Computed values

Crystal; Space group; Case; experiment; Functional; Remark; V/N [A^3/atom]
tetragonal CsAuBr3 perovskite; I4/mmm; (001) plane strained biaxially by -1.6%; -; MACE-MPA-0+D3(BJ) (machine-learned potential); -; 34
orthorhombic Na2CuSbS4; Amm2; (001) plane strained biaxially by +3%; -; MACE-MPA-0 (machine-learned potential); doubtful: it relaxed to a cell whose proportions differ from the given one's by over 8%; 26
tetragonal Ba2Sr4TiO8; I4/mmm; -; -; DFT-PBEsol; -; 18
Pb3S2Se; P63/mmc; -; -; DFT-r2SCAN; -; 34
Ir2Ag3Cu2; C2/m; -; -; MACE-MPA-0 (machine-learned potential); -; 15
hexagonal Na2NiCuAs2; P-6m2; -; -; DFT-PBEsol; -; 20
rhombohedral GeBi2Se4; R-3m; (0001) plane strained biaxially by -1.6%; -; PET-OMat-S (machine-learned potential); -; 26
tetragonal LuScSi; I4/mmm; (001) plane strained biaxially by -1%; -; rMS-RPBEl; -; 22
triclinic Si10H16O5; P1; at p = 2 GPa; -; rVV10; -; 12
CuAl2-type Mo2B; -; ε_[001] = -0.5%, uniaxial; unstrained Mo2B (I4/mcm): volume = 12.15 Å³/atom (diffraction); DFT-PBEsol; -; 12
SrMn7O12; Im-3; -3% biaxial strain in the (001) plane; -; DFT-r2SCAN; -; 10
CO2; R-3c; -; CO2 (Pa-3): volume = 14.82 Å³/atom (150 K, diffraction); rev-vdW-DF2; -; 14
hexagonal Hg3S2Se; P6_3mc; at p = 2 GPa; -; DFT-PBEsol; -; 26
In7GaSe4S4; P3m1; -0.75% uniaxial strain along [0001]; -; r²SCAN+D3(BJ); -; 27
tetragonal Cr3HfCN3; P4/mmm; -; -; DFT-PBEsol; -; 10
orthorhombic Sr3NbN3; Cmcm; -; -; vdW-DF2; -; 21
cubic Cs2RbBiF6; Fm-3m; -; volume = 22.96 Å³/atom (diffraction); DFT-PBEsol; -; 23
cubic LiYbTe2; Fd-3m; -; -; DFT-HSE06; -; 28
D019 Ti3Al; -; -; volume = 16.72 Å³/atom (300 K, diffraction); DFT-PBEsol; -; 16
tetragonal Sr2Ca2Bi2Se; I4/mmm; -; -; DFT-PBEsol; -; 35
monoclinic MnNi2; C2/m; ε_[010] = +0.75%, uniaxial; -; DFT-r2SCAN; -; 11
tetragonal Pb4SeSTe2; I-4; -; -; DFT-r2SCAN; -; 43
tetragonal BaMg2Au2; I4/mmm; -; -; DFT-r2SCAN; -; 25
orthorhombic LiCoCl3; Cmc2_1; nonmagnetic calculation; -; r²SCAN+D3(BJ); -; 20
cubic LaFe7O12; Im-3; -; -; MACE-MPA-0 (machine-learned potential); -; 11
orthorhombic BaCaZr2O6; Amm2; -; -; MACE-MPA-0 (machine-learned potential); -; 15
tetragonal ZrAlFe2Ir2Ga2; P-4m2; -; -; DFT-PBEsol; -; 14
TiCuAl2; P4/mmm; -; -; MACE-MPA-0 (machine-learned potential); doubtful: it relaxed to a cell whose proportions differ from the given one's by over 8%; 15
monoclinic CdSnBe2Te4; C2; -; -; PET-MAD-S 1.6 (machine-learned potential); -; 29
trigonal ZrSnPtSe6; P3m1; -; -; HSE06+D3; -; 24
trigonal Mg2BeCd3Se6; P3m1; -; -; DFT-PBEsol; -; 26
tetragonal Sr3MgZr4O12; P-42m; -; -; DFT-HSE06; -; 13